DFT results

yttrium aluminum carbide YAl₃C₃ in R3m by r2SCAN => calculated band gap 0.59 eV
MgIn₂GeSb₄ in I4̄2m by HSE06 => calculated band gap 0.70 eV
KCa15Sb8 in P4mm by HSE06 => calculated band gap 0.00 eV
KCo₄Ga₆ intermetallic in Cmmm by r2SCAN => calculated band gap 0.00 eV
Ca3WO6 in R-3 by PBEsol => calculated band gap 3.41 eV [experiment: Ca3WO6 (P21/c): band gap 3.6 eV (powder, diffuse reflectance)]
orthorhombic monostrontium ruthenate, spin-paired calculation by r2SCAN => calculated band gap 0.00 eV [experiment: SrRuO3 (Pnma): band gap 0 eV (a metal, no gap)]
calcium magnesium vanadium oxide Ca₄Mg₅V₆O₂₄ in I4₁22 by HSE06 => calculated band gap 4.89 eV
NiPd2 in I4/mmm by r2SCAN => calculated band gap 0.00 eV
CaLaAlSiN₄ in Pca2₁ by HSE06 => calculated band gap 3.66 eV
PbMgGa₂O₄(OH)₄ in P1̄ by HSE06+D3 => calculated band gap 3.56 eV
HgCdHf2O6 in R3 by HSE06 => calculated band gap 3.44 eV
beta-hafnium nitride bromide by r2SCAN => calculated band gap 2.20 eV
CaB₂O₄ (calcium metaborate) in P6₃ by r2SCAN => calculated band gap 6.53 eV
chromium vanadium oxide CrV₂O₄ in P1 by r2SCAN => calculated band gap 0.00 eV
P28S5 in Pc by r²SCAN+rVV10 => calculated band gap 0.80 eV
Sb2SiO5 in Cmc21 by HSE06 => calculated band gap 4.37 eV
Al2VO5 in Cmcm by HSE06 => calculated band gap 2.25 eV
AlTaO₄ (aluminum orthotantalate) in P3₁21 by r2SCAN => calculated band gap 5.53 eV
YCu2ScTeSe3 in P3m1 by HSE06 => calculated band gap 1.32 eV
Sr₂CaB₂N₄ in R3̄m by DD-r²SCANH with spin-orbit coupling => calculated band gap 4.16 eV
WMoO6 in P21/m by r²SCAN+rVV10 => calculated band gap 0.00 eV
PbCdTeO₆ in P3̄1c by HSE06 => calculated band gap 2.19 eV
dysprosium ruthenium silicide DyRuSi₂ in Cmcm by r2SCAN (remark: 4f levels left out) => calculated band gap 0.00 eV
Sr4TiO6 in R-3c by r2SCAN => calculated band gap 3.41 eV